{"formula": "C6H6O4", "sg": "P21", "xc": "r2SCAN+D3(BJ)", "shortest H–neighbor distance in the first coordination shell [angstrom]": 1.078, "first-shell H bond distance (max.) [angstrom]": 1.094}
{"formula": "orthorhombic Bi₂Sb₂Se₃Te₃", "sg": "Imm2, #44", "xc": "DFT-r2SCAN", "formation energy per atom [eV per atom]": -0.01}
{"formula": "carbon dioxide phase I", "xc": "DFT (LDA)", "electron effective mass [m_0]": 1.61}
{"formula": "tetragonal Fe₂CaC₂", "sg": "I4/mmm, #139", "case": "at 4 GPa", "xc": "DFT-PBEsol", "average volume per atom [A^3/atom]": 11.3}
{"formula": "hexagonal tungstic oxide", "sg": "P6/mmm, #191", "xc": "DD-PBE0", "computed bandgap energy [eV]": 1.50, "measured": "WO3 (hexagonal, P6/mmm): optical gap 3.17 eV (nanostructure, hydrothermal nanosheet film grown with 20% ethanol, UV-Vis Tauc plot)"}
{"formula": "cubic ScLiRb₂H₆", "sg": "Fm3̄m, #225", "xc": "DFT-PBEsol", "computed lowest direct band-gap energy E_dir [eV]": 2.743}
{"formula": "Sr2GaSe4", "sg": "P21/c", "xc": "PET-OMat-S (machine-learned potential)", "min. optical phonon freq. at Γ (imag. as negative) [cm⁻¹]": 21.69}
{"formula": "trigonal Sn₂PtCo₂Pd", "sg": "P3m1, #156", "case": "on the lattice of PdCo2PtGe2", "xc": "DFT-HSE06", "DOS near EF (about ±0.2 eV) [states/eV per atom]": 0.424}
{"formula": "rutile-type silicon(IV) oxide", "xc": "DFT-HSE06", "average volume per atom [A^3/atom]": 7.8, "measured": "volume 7.79 Å³/atom (diffraction)"}
{"formula": "monoclinic C₇H₈N₄Te", "sg": "P2₁, #4", "case": "-1% biaxial strain in the (010) plane", "xc": "HSE06+D3", "average volume per atom [A^3/atom]": 11.1}
{"formula": "trigonal InCdRbCl₆", "sg": "P312, #149", "xc": "DFT-HSE06", "computed bandgap energy [eV]": 5.10}
{"formula": "monoclinic NiCoGeSi", "sg": "Pm, #6", "xc": "DFT-r2SCAN", "average volume per atom [A^3/atom]": 12.4}
{"formula": "tetragonal MgTl₂Br₂Cl₂", "sg": "I4/mmm, #139", "xc": "HSE06+BSE", "n(589 nm) with excitonic effects": 2.314}
{"formula": "cubic LiNiAs", "sg": "F4̄3m, #216", "xc": "DFT-r2SCAN", "min. optical phonon freq. at Γ (imag. as negative) [cm⁻¹]": 217.6}
{"formula": "rhombohedral AlZnNSe", "sg": "R3m, #160", "xc": "DFT-PBEsol", "formation energy per atom [eV per atom]": -0.60}
{"formula": "orthorhombic ErSeI", "sg": "Pmmn, #59", "case": "+1% biaxial strain in the (001) plane", "xc": "rVV10", "remark": "not the ground state", "first-shell I bond distance (max.) [angstrom]": 3.058, "strain perpendicular to the (001) plane [%]": -1.316}
{"formula": "hexagonal Ag₂Sr₂PSb", "sg": "P6̄m2, #187", "xc": "DFT-PBEsol", "remark": "doubtful: the average over energy may be far from the value at the Fermi level itself, and can even change the other way", "DOS near EF (about ±0.2 eV) [states/eV per atom]": 0.070}
{"formula": "trigonal Ni₂PtCo₆", "sg": "P3̄m1, #164", "xc": "DFT-HSE06", "formation energy per atom [eV per atom]": -0.14}
{"formula": "Mg2HfAl", "sg": "P4/mmm", "case": "on the lattice of Mg2HfIn", "xc": "DFT-r2SCAN", "mean nearest-neighbour distance [angstrom]": 3.058, "avg. NN distance at the Al site (12 neighbors) [angstrom]": 3.099}
{"formula": "orthorhombic PdNbSi", "sg": "Pnma, #62", "case": "-2.4% biaxial strain in the (010) plane", "xc": "DFT-PBEsol", "E_strain [meV atom⁻¹]": 13.80, "⟨σ∥⟩ (tension positive) [GPa]": -6.553}
{"formula": "hexagonal CuLaGe", "sg": "P6₃/mmc, #194", "case": "on the lattice of YbCuGe", "xc": "DFT-r2SCAN", "DOS near EF (about ±0.2 eV) [states/eV per atom]": 0.209}
{"formula": "FrAgCu2S2", "sg": "C2/m", "xc": "DSH", "computed bandgap energy [eV]": 3.63}
{"formula": "trigonal Co₃Fe₂", "sg": "P3m1, #156", "xc": "BLYP", "magnetic moment per atom [μB per atom]": 1.75}
{"formula": "orthorhombic Ga₆Ti₅", "sg": "Cmmm, #65", "xc": "DFT-r2SCAN", "average volume per atom [A^3/atom]": 15.8}